When PbSnSeTe (space group P4/mmm) (pressurized to 2 GPa) is calculated with PBE, the atomic volume is 31 Å³/atom. We ran r2SCAN on HfZrO4 (space group C2/m) (C2/m-ordered, unlike-pair fraction 75%) and found that its atomic volume is 14 Å³/atom. We ran PBEsol on TiTaSi2 (space group Pmm2) and found that its atomic volume is 15 Å³/atom. When Pb2AlNbO6 (space group P4/mmm) is calculated with PBE, the atomic volume is 13 Å³/atom. We ran PBEsol on Cs2BiSbO4 (space group C2) (C2-ordered, unlike-pair fraction 100%) and found that its atomic volume is 24 Å³/atom. When HfMoN2 (space group P-3m1) (pressurized to 7.5 GPa) is calculated with r2SCAN, the atomic volume is 11 Å³/atom. When CaMg2Bi2 (space group P-3m1) (+1% biaxial strain in the (0001) plane) is calculated with WC, the atomic volume is 30 Å³/atom. When unstrained CaMg2Bi2 (P-3m1) is measured, the volume is 29.57 Å³/atom (173 K, diffraction). When Co3Ni4Cu3 (space group P3m1) (under biaxial strain of -1% in the (0001) plane) is calculated with r2SCAN, the atomic volume is 11 Å³/atom.